Crystal	Symmetry	System	Theory	Remark	Computed bandgap [eV]	experiment
tetragonal CdGa2O4	P-42m, tetragonal	+2.4% (001) biaxial strain, out-of-plane dimension fixed	HSE	-	2.98	unstrained CdGa2O4 (Fd-3m): band gap 3.5 eV (powder, diffuse reflectance)
roquesite (CuInS2)	-	ε_biax = +2% in the (001) plane	r²SCAN	-	0.26	unstrained CuInS2 (I-42d): band gap 1.53 eV (bulk)
monoclinic Ca5NbO6	C2/m, monoclinic	uniaxially strained by -1.2% along [100]	HSE	-	0.00	-
triclinic CaBr3	P-1, triclinic	-	SOGGA11-X	-	4.75	-
MoPt2Au2	P-3m1	-1% uniaxial strain along [1-100]	GGA-PBEsol	-	0.00	-
tetragonal Pb3STe2	I4/mmm, tetragonal	-	DD-r2SCANH+SOC	doubtful: the gap is so narrow that the bands may be crossed or inverted	0.04	-
triclinic ScAl4Sb3P2	P1, triclinic	-	HSE	-	1.73	-
hexagonal MgCuGa	P-62m, hexagonal	constrained to the MgCuAl lattice	optB86b-vdW	-	0.00	-
cubic HfPtSi	F-43m, cubic	P = 2.5 GPa	HSE	-	1.87	-
tetragonal BaSiN2	I-42d, tetragonal	ε_biax = +2.4% in the (110) plane	evGW0@r2SCAN	-	3.28	unstrained BaSiN2 (Cmce): optical gap 4.1 eV (roughly, at an unstated temperature)
SrZrBi2O8	C2/m	-	r2SCAN+D3(BJ)-ATM	-	0.59	-
Cd4SSe2Te	Cmmm	-	HSE	-	0.00	-
rhombohedral InAlN2	R3m, rhombohedral	+1.6% (10-10) biaxial strain, out-of-plane dimension fixed	HSE	-	1.74	Al0.5In0.5N (alloy, wurtzite, P63mc): optical gap 2.56 eV (film, sputtered on sapphire, degenerate n-type 10^20-10^21 cm-3, Burstein-Moss shifted)
tetragonal Ti2Rh2AsP	P-4m2, tetragonal	-	r2SCAN+D3(BJ)	-	1.03	-
Rb2OsO2F4	C2/m	-	DD-r2SCANH	-	5.76	-
rhombohedral YAlCO	R-3m, rhombohedral	-	HSE12	-	1.54	-